When Zr(TeO3)2 (space group P21/c) is calculated with DD-r2SCANH with spin-orbit coupling, the computed band-gap energy is 5.36 eV.
We ran HSE06 hybrid DFT on GdCuCd7Zn7Te8Se8 (space group Cm, no. 8) and found that its computed band-gap energy is 1.64 eV.
We ran DD-r2SCANH on Si4B4O7N4H2 (space group C2) and found that its computed band-gap energy is 7.71 eV.
When Zn3Mo2O9 (space group P21/m) is calculated with HSE06 hybrid DFT, the computed band-gap energy is 4.80 eV.
When Ba2Sr2As3 (space group I213, no. 199) is calculated with r2SCAN meta-GGA, the computed band-gap energy is 0.00 eV.
When Sr15Sn(CN2)16 (space group R3m) (start: HSE06) is calculated with GW (G0W0 from HSE06), the computed band-gap energy is 5.25 eV.
We ran HSE06 hybrid DFT on Rb2GdScO4 (space group P2/m, no. 10) and found that its computed band-gap energy is 4.66 eV.
When Mg6Ta10C15 (space group Im-3m, no. 229) is calculated with r2SCAN meta-GGA, the computed band-gap energy is 0.00 eV.
When LaMoB4 (space group Pbam, no. 55) is calculated with DD-RSH-CAM with spin-orbit coupling, the computed band-gap energy is 0.33 eV.
When HfW17S36 (space group P-6m2, no. 187) is calculated with optB86b-vdW, the computed band-gap energy is 0.00 eV.
When Rh2SnAs (space group P21/m) is calculated with r2SCAN+rVV10, the computed band-gap energy is 0.00 eV.
When LiNbO2F2 (space group P21/c) is calculated with HSE06 hybrid DFT, the computed band-gap energy is 5.12 eV.
We ran HSE06 hybrid DFT on Mg11As4Se5 (space group R-3m, no. 166) and found that its computed band-gap energy is 1.70 eV.
We ran HSE06 hybrid DFT on Ca3B2N4 (space group I213, no. 199) and found that its computed band-gap energy is 3.34 eV.
We ran G0W0 with spin-orbit coupling on gamma-InSe (space group R3m, no. 160) and found that its computed band-gap energy is 1.41 eV. Experimentally, it has a band gap of 1.25 eV (γ, single crystal, 298 K, PL peak energy, exfoliated multilayer flake about 20 nm thick, photoluminescence).
We ran HSE06 hybrid DFT on stannite Cu2CoSiS4 and found that its computed band-gap energy is 1.95 eV.
When OsSi2P4 (space group P1, no. 1) is calculated with an optimally tuned hybrid with spin-orbit coupling, the computed band-gap energy is 1.13 eV.
We ran HSE06 hybrid DFT on Cu2HfO3 (space group Cm, no. 8) and found that its computed band-gap energy is 3.11 eV.
When Tl2PbTiO4 (space group Pmn21, no. 31) is calculated with HSE06 hybrid DFT, the computed band-gap energy is 2.57 eV.
When Cs2Li2SiO4 (space group P-1, no. 2) is calculated with r2SCAN meta-GGA, the computed band-gap energy is 4.66 eV.
When SrGa2Te4 (space group P4/nbm, no. 125) is calculated with r2SCAN+rVV10, the computed band-gap energy is 0.58 eV. Measurements on SrGa2Te4 (I4/mcm) find a band gap of 0.93 eV (powder, 295 K, diffuse reflectance).
When KTh2O2Te2Cl (space group P4/nmm) is calculated with HSE06 hybrid DFT, the computed band-gap energy is 1.21 eV.
We ran r2SCAN meta-GGA on SrO2 (space group C2/c, no. 15) and found that its computed band-gap energy is 3.59 eV.
We ran r2SCAN+U on Mg3NiO4 (space group Cmcm, no. 63) and found that its computed band-gap energy is 3.23 eV.
When SrPtSi (space group P213) is calculated with HSE06 hybrid DFT, the computed band-gap energy is 0.00 eV.
When Mn15IrO48Cl16 (space group Pm) is calculated with HSE06+D3, the computed band-gap energy is 2.10 eV.
When Y2Se3 (space group R-3m, no. 166) is calculated with an optimally tuned hybrid with spin-orbit coupling, the computed band-gap energy is 2.96 eV.
When LuAgV2O7 (space group C2) is calculated with HSE06 hybrid DFT, the computed band-gap energy is 3.79 eV.
We ran r2SCAN+U on Ca4V2O9 (space group P-1, no. 2) and found that its computed band-gap energy is 3.24 eV.
When PbLa3W6O24 (space group P1, no. 1) is calculated with HSE06 hybrid DFT, the computed band-gap energy is 2.30 eV.
When Co2Pt5Cu (space group I4/mmm, no. 139) is calculated with r2SCAN meta-GGA, the computed band-gap energy is 0.00 eV.
We ran DD-r2SCANH with spin-orbit coupling on ZnAl2GeAs4 (space group I-42m, no. 121) and found that its computed band-gap energy is 1.57 eV.